DFT results

r2SCAN predicts that NaLi3CrO5 (space group P-1) has a ΔE_f of -1.99 eV per atom.

PBE predicts that Ta5Os4 (space group C2/m) has a net magnetization of 0.00 μB/atom.

r2SCAN gives Lu4Hf4Ni2Al9 (space group P-6m2) a mean atomic volume of 18.2 Å³/atom.

PBE gives YIrGa (space group Pnma) a net magnetization of 0.00 μB/atom.

r2SCAN gives Ni2V5S10 (space group C2/m) a mean atomic volume of 16.4 Å³/atom.

Experiment gives LiAlH4 (P21/c) a volume of 11.47 Å³/atom (diffraction). r2SCAN predicts that beta-LAH has a mean atomic volume of 8.9 Å³/atom.

PBE predicts that LiCo2Ga (space group Fm-3m) has a mean atomic volume of 11.4 Å³/atom.

a learned potential, on a structure that the potential relaxed and DFT didn't gives Er2PdB6 (space group P4/mbm) a mean atomic volume of the structure optimised with a machine-learned potential and not with DFT of 11.09 Å³/atom, a ΔE_f with both energy and relaxation from an ML potential instead of DFT of -0.500 eV per atom and an energy relative to competing phases from a machine-learning potential, on a geometry optimized with the potential but not with DFT of 160 meV per atom.

PBE predicts that Mg2As2O5 (space group C2/c) has a mean atomic volume of 17.2 Å³/atom.

r²SCAN+rVV10 predicts that K3AgI4 (space group P-421c) has a ΔE_f of -1.31 eV per atom.

r2SCAN gives Sc2Ni3Be (space group P6_3/mmc) a net magnetization of 0.00 μB/atom.

PBE predicts that LiMgSi3N5 (space group P21) has a D_calc of 3.02 g/cc, a formation energy with respect to competing phases of 70 meV per atom and a cohesive energy of 5.38 eV per atom.

In experiments on V2O5 (Pmmn), the density is 3.357 g/cm³. In experiments on V2O5 (orthorhombic, Pmmn), the cohesive energy is 3802 kJ/mol (atomization energy at 0 K). r2SCAN gives V2O5 (vanadia) (space group I2_13) a D_calc of 1.49 g/cc and a cohesive energy of 5.77 eV per atom.

PBE gives TaVB4 (space group P6/mmm) a mean atomic volume of 8.5 Å³/atom.

In the lab, NiF2 (rutile, P42/mnm) shows an ordered moment of 1.99 μB (powder, for Ni, neutron diffraction). r²SCAN+rVV10 gives NiF2 (space group R-3m) (remark: the magnetic order is undecided) a maximum local moment m_max of 1.72 Bohr magnetons, a μ_0M of 0.00 T and an energy by which FM order is favored over the best competing order of 0.0 meV per magnetic atom.

r²SCAN+U predicts that NaVW2O8 (space group P1) has a D_calc of 6.83 g/cc.